Sc3Pd2Al2Ga2 (space group Pm) | DFT-HSE06 | volume 17.7 Å3/atom
Ti<sub>6</sub>CuGa<sub>2</sub> (space group P-62m) | HSE12 | volume 15.9 Å3/atom
MgPt<sub>4</sub>Pd<sub>4</sub> (space group I4/mmm) | MACE-MPA-0 (machine-learned potential) | volume 15.5 Å3/atom
In<sub>4</sub>S<sub>2</sub>Se<sub>3</sub>Te (space group Pm) | r²SCAN+D3(BJ) | volume 26.6 Å3/atom
V<sub>3</sub>Mo<sub>2</sub>Ru (space group P4/mmm) | r²SCAN+SOC | volume 14.0 Å3/atom
La<sub>2</sub>Rh<sub>5</sub>B<sub>4</sub> (space group Fmmm) | DFT-r2SCAN | volume 14.3 Å3/atom; vs experimental value: volume = 14.17 Å³/atom (diffraction)
Zr4NiGa (space group P4/mcc) | DFT-PBEsol | volume 18.8 Å3/atom
Ti<sub>4</sub>CoZn<sub>3</sub> (space group P4/mmm) | PET-OMat-S (machine-learned potential) | volume 15.0 Å3/atom
cubic BAs (space group F-43m) | LAK | volume 14.1 Å3/atom; vs experimental value: volume = 13.63 Å³/atom (diffraction)
MgPbSSe (space group C2/m) | DFT-HSE06 | volume 23.3 Å3/atom
Pt<sub>2</sub>Au (space group P-3m1) | r²SCAN+SOC | volume 15.9 Å3/atom
CaLaIrCu (space group Amm2) | DFT-PBEsol | volume 22.7 Å3/atom
magnesium sulfide (space group Cmc2<sub>1</sub>) | PET-OMAD-S (machine-learned potential) | volume 22.5 Å3/atom; vs experimental value: MgS (Fm-3m): volume = 17.61 Å³/atom (diffraction)
AlB<sub>3</sub>PSbAs<sub>2</sub> (space group Cm) | DFT-PBEsol | volume 16.3 Å3/atom
RuZnCd5 (space group Immm) | DFT-HSE06 | volume 20.0 Å3/atom
WRu2Zn (space group P4/mmm) | DFT-PBEsol | volume 13.9 Å3/atom
CuZn<sub>2</sub>P<sub>2</sub>O<sub>8</sub> (space group P-1) | DFT-HSE06 | volume 11.3 Å3/atom
Rh<sub>2</sub>Co<sub>8</sub>Pt (space group C2/m) | DFT-PBEsol | volume 11.6 Å3/atom
V<sub>3</sub>B<sub>4</sub> (space group C2/m) | DFT-HSE06 | volume 8.3 Å3/atom; vs experimental value: V3B4 (Immm): volume = 8.62 Å³/atom (295 K, diffraction)
chalcopyrite silver aluminum selenide | DFT-PBEsol | volume 24.1 Å3/atom; vs experimental value: volume = 23.83 Å³/atom (diffraction)
Ba<sub>3</sub>Sc<sub>4</sub>O<sub>9</sub> (space group R-3m) | MACE-MPA-0+D3(BJ) (machine-learned potential) | volume 14.5 Å3/atom
PrAgPb (space group P6<sub>3</sub>mc) | DFT-PBEsol (remark: not the ground state) | volume 25.4 Å3/atom
SrMg2Ir2 (space group I4/mmm) | DFT-PBEsol | volume 20.9 Å3/atom
Ag<sub>3</sub>ZrSe<sub>4</sub> (space group Fmm2) | PET-OMat-S (machine-learned potential) | volume 27.9 Å3/atom